Computed values

orthorhombic dicobalt silicide by DFT-LDA → spin magnetic moment μS on the cobalt atom 0.19 Bohr magnetons
alpha-cobalt in P6₃/mmc, No. 194 by vdW-DF-cx → spin magnetic moment μS on the cobalt atom 1.66 Bohr magnetons [experiment: ordered moment 1.72 μB (for Co, 0 K, neutron diffraction)]
perovskite potassium cobalt trifluoride in Pm3̄m, No. 221 by rVV10 → spin magnetic moment μS on the cobalt atom 2.48 Bohr magnetons [experiment: ordered moment 3.3 μB (perovskite, for Co)]
B2 CoAl in Pm-3m by rVV10 → spin magnetic moment μS on the cobalt atom 0.00 Bohr magnetons
inverse spinel cobalt ferrite in Imma, No. 74 by B3LYP → spin magnetic moment μS on the cobalt atom 2.55 Bohr magnetons, spin magnetic moment μS on the iron atom 3.94 Bohr magnetons
cobalt monoboride in Pnma, No. 62 by vdW-DF2 → spin magnetic moment μS on the cobalt atom 0.00 Bohr magnetons
pyrite cobalt disulfide by optB86b-vdW → spin magnetic moment μS on the cobalt atom 0.87 Bohr magnetons [experiment: ordered moment 0.85 μB (for Co, neutron diffraction)]
cobalt metatitanate in R3̄, No. 148 by r²SCAN0 → spin magnetic moment μS on the cobalt atom 2.64 Bohr magnetons [experiment: ordered moment 3.08 μB (for Co, at 1.5 K, by neutron diffraction, on a powder)]
Heusler Co₂FeGe in Fm3̄m, No. 225 by RPBE → spin magnetic moment μS on the cobalt atom 1.45 Bohr magnetons, spin magnetic moment μS on the iron atom 2.95 Bohr magnetons [experiment: ordered moment 2.56 μB (for Fe, 5 K, powder neutron diffraction)]
Co₂Al₅ in P6₃/mmc, No. 194 by r²SCAN+D3 → spin magnetic moment μS on the cobalt atom 0.00 Bohr magnetons
Heusler Co₂MnGe by DFT (PBE) → spin magnetic moment μS on the cobalt atom 1.03 Bohr magnetons, spin magnetic moment μS on the manganese atom 2.98 Bohr magnetons [experiment: ordered moment 0.93 μB (for Co, XMCD), ordered moment 3.25 μB (for Mn, XMCD)]
Heusler Co₂TiAl in Fm3̄m, No. 225 by revPBE+D3 → spin magnetic moment μS on the cobalt atom 0.60 Bohr magnetons [experiment: ordered moment 0.35 μB (for Co)]
Co₂TiSi in Fm3̄m, No. 225 by DFT-LDA → spin magnetic moment μS on the cobalt atom 0.70 Bohr magnetons, spin magnetic moment μS on the titanium atom 0.02 Bohr magnetons
Sr2Co2O5 in Ima2 by r²SCANh → spin magnetic moment μS on the cobalt atom 2.85 Bohr magnetons, spin magnetic moment μS on the oxygen atom 0.30 Bohr magnetons [experiment: ordered moment 3.12 μB (for Co, give or take 0.13, the larger of two, on the octahedral site, at 10 K, by neutron diffraction, on a powder)]
Co₂FeGa in Fm3̄m, No. 225 by rVV10 → spin magnetic moment μS on the cobalt atom 1.23 Bohr magnetons, spin magnetic moment μS on the iron atom 2.74 Bohr magnetons
shandite-type Co₃Sn₂S₂ by DFT-LDA → spin magnetic moment μS on the cobalt atom 0.26 Bohr magnetons [experiment: ordered moment 0.3 μB (rhombohedral shandite, for Co, earlier transport measurements as cited)]